Computed values

PtCoSe4 (C2/m); rVV10; energy of formation -0.31 eV/atom
2H-indium(III) arsenide, biaxial ε_∥ = +0.8%, (10-10) plane; MACE-MPA-0 (machine-learned potential); energy relative to the unstrained cell 1.069 meV/atom; mean in-plane stress, positive in tension 0.716 GPa
Nb2HfBaO8 (P-3m1); DFT (PBEsol) (remark: without LO-TO splitting); top optical phonon 953 cm-1
CH8N4O4S (P-1), 1.5 GPa; HSE06+D3(BJ); computed band gap 7.02 eV
NiCoSi (P4/nmm), on the lattice of RuCoSi; mBEEF; net moment 0.26 μB/atom
Fe4Mn2SiGe (P4/mmm); r2SCAN meta-GGA (remark: doubtful: it relaxed to a cell whose proportions differ from the given one's by over 8%); net moment 1.63 μB/atom
PtPbO4 (P2/m), in the unit cell of SnPtO4; GW (G₀W₀@r2SCAN); computed band gap 0.88 eV
C19H14F6N2 (P-1), 1.5 GPa; DD-RSH-CAM; computed smallest direct gap 4.364 eV
Cu2RbCsSbP (P-3m1); SOGGA; volume 27.9 Å³/atom
Hf3CN2 (C2/m), ordering with C2/m symmetry, 44% of pairs unlike; DFT (PBEsol); density of states within about 0.4 eV of the Fermi level 0.249 states/eV per atom; energy relative to the C2/m order with 50% unlike pairs -0.537 meV/atom
Mg5Cu3 (Cmmm); DFT-LDA (remark: doubtful: it includes the strain energy of another functional's geometry); energy of formation 0.03 eV/atom
delafossite GaCuO2 (R-3m); DFT (PBEsol); volume 10.9 Å³/atom; vs measured: volume = 11.32 Å³/atom (diffraction)
CaPS3 (R-3), +4.5% uniaxial strain along [1-100]; B1WC; computed band gap 3.75 eV
Ag2LiCl3 (Fmmm); r2SCAN meta-GGA; onset of strong absorption (10 per μm) 4.007 eV; reflectance at 589 nm 12.08 %; refractive index at 589 nm 2.065; extinction coefficient at 589 nm 0.000; refractive index at 193 nm 2.054; extinction coefficient at 193 nm 0.736
ZnNiY2O6 (R-3); DD-RSH-CAM; computed band gap 3.33 eV
C10H4Br2N4S4 (P2_1/c), 4 GPa; DD-RSH-CAM; computed smallest direct gap 2.513 eV
Cs2TlCl5 (I4mm); r2SCAN meta-GGA; mean electron mass 0.70 m_e
KAuCdS2 (P2/c), -0.5% uniaxial strain along [100]; DFT (PBEsol); volume 25.3 Å³/atom
Sb2Te3 (antimony tritelluride) (R-3m); r2SCAN+D3(BJ); lattice constant a 4.300 Å; lattice constant c 58.95 Å; density 6.612 g/cm³; mean distance to the nearest neighbour 3.037 Å; shortest distance from Sb to its first shell of neighbours 3.011 Å; longest distance from Sb to its first shell of neighbours 3.153 Å; vs measured: Sb2Te3 (rhombohedral, R-3m): density = 6.52 g/cm³ (298 K)
TaAl2C2 (C2/m), atomic ordering with C2/m symmetry; vdW-DF-cx (remark: doubtful: it includes the strain energy of another functional's geometry); energy relative to the C2/c order 3.716 meV/atom
Co6ZrGe4Si2 (P-6m2), biaxial ε_∥ = +1%, (0001) plane; DFT (PBEsol); computed band gap 0.00 eV
SnWTe4 (Cm); r2SCAN+rVV10; density of states within about 0.2 eV of the Fermi level 0.482 states/eV per atom
Al3Ni2Ce (P6/mmm); RPA@PBEsol (remark: doubtful: it includes the strain energy of another functional's geometry); energy of formation -0.64 eV/atom
In3BP2Sb2 (Cm); PET-MAD-S 1.6+D3(BJ) (machine-learned potential) (remark: without LO-TO splitting); top optical phonon 558 cm-1